Simulation summary

Crystal & Space group & Case & Theory & Remark & Result & expt. \\
\hline
C2H12In2N2 & P2_1/c, no. 14 & - & r²SCAN+D3(BJ) & - & volume 10.7 Å³ per atom & - \\
MnNi2Pd2Cu3 & P4mm, no. 99 & - & DFT (PBEsol) & - & mean density of states in a window of roughly ±0.2 eV centred on EF 0.913 states/eV per atom; electron spin polarization in an energy window around EF 13.96 %; maximum site-projected spin moment 3.312 μ_B & - \\
NbMn2Fe & P4/mmm & - & MS1 & - & net spin moment 1.09 μB/atom & - \\
BaAl2Ga2O7 & P6_3/m, no. 176 & at 1.5 GPa & hybrid DFT (HSE06) & - & change in cell volume -0.917 % & - \\
Sr2MgH6 & P-3m1, no. 164 & - & DFT (LDA) & doubtful & conduction-band effective mass 0.39 mₑ & - \\
LaPtAu2 & C2/c, no. 15 & at 1.5 GPa & AM05 & - & mean density of states in a window of roughly ±0.2 eV centred on EF 0.423 states/eV per atom & - \\
Sc6Bi2SbS3 & C2/m, no. 12 & - & r²SCAN+SOC & doubtful: it includes the strain energy of another functional's geometry & formation energy -1.47 eV per atom & - \\
Cs2LiNF6 & Fm-3m, no. 225 & at 6 GPa & DFT (LDA) & doubtful & direction-averaged hole mass mh (harmonic mean) 3.920 mₑ & - \\
AgNiRhCl6 & P-31m, no. 162 & in the KNiRhCl6 lattice & hybrid DFT (HSE06) & - & calculated band gap 2.41 eV & - \\
LuMn2Sn2 & I4/mmm, no. 139 & ε_biax = -4.5% in the (100) plane & MS0 & not the ground state & mean density of states in a window of roughly ±0.2 eV centred on EF 0.711 states/eV per atom; maximum site-projected spin moment 3.390 μ_B & - \\
GeSc2S4 & F222, no. 22 & - & PET-OMAD-S (machine-learned potential) & - & volume 19.9 Å³ per atom & - \\
Ti2Ni2SiGe & P2_1/m, no. 11 & at 4 GPa & DFT (r2SCAN) & - & unit cell dimension a 6.131 Å; b-axis length 3.652 Å; c lattice constant 6.995 Å; crystal density 6.656 g/cm³; avg. NN distance rNN 2.389 Å; shortest center-to-vertex distance in the Ni coordination polyhedron 2.270 Å & - \\
K4In4Po3Te & Cm & - & PET-MAD-S 1.6 (machine-learned potential) & - & G_VRH 11.03 GPa; polycrystalline Young's modulus (Hill) 28.07 GPa; Poisson's ratio from the Hill-averaged bulk and shear moduli 0.272; vL (polycrystal) 2.667 km/s; polycrystalline shear wave velocity 1.492 km/s; Debye temperature (elastic) 146.7 K & - \\
Mg2Ga & P-62c, no. 190 & - & DFT (r2SCAN) & - & volume 19.9 Å³ per atom & volume 20.15 Å³/atom (diffraction) \\
HfWO5 & C2/m, no. 12 & +1% [001] uniaxial strain, lateral dimensions fixed & AM05 & - & calculated direct band gap 2.012 eV & - \\
TiS & P-6m2 & at 8 GPa & DFT (r2SCAN) & - & calculated band gap 0.00 eV & - \\